## 1T-PtSe2 (P-3m1), Ag substituting for Pt, 1 in 9
r²SCAN+rVV10 results
electronic density of states near the Fermi level (within about 0.4 eV): 0.254 states/eV per atom

## Ir2Si (Pnma)
r²SCAN+SOC results
volume per atom: 13.5 Å3/atom

## Cs2ZrO3 (Cmcm, #63), Sc substituting for Zr (ScZr), 1 in every 6 substituted
v2-sregTM results
total spin moment per cell: 1.022 μB
maximum spin magnetic moment on a single atom: 0.491 μB

## 6H-BaFeO3 (P6_3/mmc, #194), neutral vacancy on the Ba sublattice (VBa) (site 2 of 2), cell size N_atoms = 30
r²SCAN+rVV10 results
electronic density of states near the Fermi level (within about 0.4 eV): 0.097 states/eV per atom
spin polarisation in the vicinity of the Fermi level: -85.10 %
total spin moment per cell: 22 μB
maximum spin magnetic moment on a single atom: 3.829 μB

## GeSi5 (P2/c, #13)
PET-OMat-S (machine-learned potential) results
volume per atom: 20.9 Å3/atom

## BaCrO4 (110) surface (I4_1/amd, #141), 5.6 Å thick film
HSE06 results
calculated VBM–CBM gap: 4.38 eV
experiment: bulk BaCrO4 (Pnma): band gap 2.63 eV

## V3CrRh20 (Fmm2)
PBEsol results
ΔEf: -0.20 eV atom⁻¹

## CsCl-type CoAl, vanadium substituting for Co, 1 in every 16 substituted
r2SCAN results
remark: doubtful: the cells may be in different spin or electronic states, so their differences needn't come from the stated change
energy of substitution: 0.99 eV

## NaLiTe (P4/nmm), (100) surface, 11.2 Å film
sX-LDA results
calculated VBM–CBM gap: 2.17 eV

## Sr2Au3Ag (Cm, #8), neutral vacancy on the Sr sublattice (VSr) (site 2 of 2), cell size N_atoms = 24
optPBE-vdW results
electronic density of states near the Fermi level (within about 0.4 eV): 0.298 states/eV per atom

## ordered TlCl0.6Br0.4 (010) surface (C2/m, #12), 4.4 Å thick film
HSE06 results
average nearest-neighbor distance: 3.000 Å
film thickness measured between the outermost atomic centers: 2.724 Å
minimum nearest-neighbour distance: 2.889 Å

## Mg2Zn4In3GaO12 (Pm)
PBEsol results
mass density: 5.587 g/cm^3
average nearest-neighbor distance: 1.986 Å
a: 5.831 Å
b: 3.373 Å
lattice constant c: 13.98 Å
conventional-cell β: 97.78 °

## double perovskite Ca2FeMoO6
r2SCAN results
electronic density of states near the Fermi level (within about 0.4 eV): 0.214 states/eV per atom
spin polarisation in the vicinity of the Fermi level: -99.19 %
maximum spin magnetic moment on a single atom: 3.825 μB
experiment: ordered moment 4 μB (for Fe, neutron diffraction)

## Hg3STe2 (Imm2), (010) surface, 20.1 Å film
HSEsol results
ionization energy: 5.32 eV

## Ti6VRh5 (010) surface (Cmmm, #65), 19.3 Å thick film
MACE-MPA-0 (machine-learned potential) results
surface energy σ: 1.85 J/m2

## ScAgGa (100) surface (Immm, #71), 4.5 Å thick film
r2SCAN results
surface energy σ: 1.29 J/m2

## Ta3Mo3S5NSe6, 2D form, two dopants in close proximity
r²SCAN+SOC results
remark: doubtful
workfunction: 5.94 eV

## Mg2MnCl6, neutral Mg-on-Cl antisite defect (MgCl) (next to 2 Mg and 1 Mn) in a sheet, cell size N_atoms = 27
vdW-DF results
remark: doubtful
ionization energy: 4.47 eV

## ordered Hf0.25Zr0.75Se2 (R-3m, #166), 2D form, layer number N = 1
GAM results
effective mass of electrons: 0.36 m₀

## MgGa2SnN4 (Pm, #6), neutral vacancy on the Mg sublattice (VMg), relative to the pure elements, supercell of 32 atoms
AM05 results
remark: doubtful: it includes the strain energy of another functional's geometry
ΔEf: 6.53 eV

## Au2SnBi (P-6m2, #187)
PET-OMAD-S (machine-learned potential) results
remark: without LO-TO splitting
highest phonon wavenumber at q = 0 (without LO–TO splitting): 153 cm-1

## LaRuGe (100) surface (P4/nmm, #129), 17.2 Å thick film
r²SCAN+SOC results
remark: doubtful: it includes the strain energy of another functional's geometry
surface energy σ: 1.19 J/m2

## Sc2Zn (I4/mmm)
r2SCAN results
ΔEf: -0.25 eV atom⁻¹

## Zr3As2, film, in (001) orientation,, around 10 angstroms thick, outermost zirconium swapped out for hafnium
r2SCAN results
electronic density of states near the Fermi level (within about 0.2 eV): 0.647 states/eV per atom